Computed values

PaON [P4/nmm] by DFT-r2SCAN -> volume 13.2 Å³/atom
HfGeTe [P4/nmm] by DFT-r2SCAN -> volume 21.5 Å³/atom; vs observed: volume = 21.22 Å³/atom (diffraction)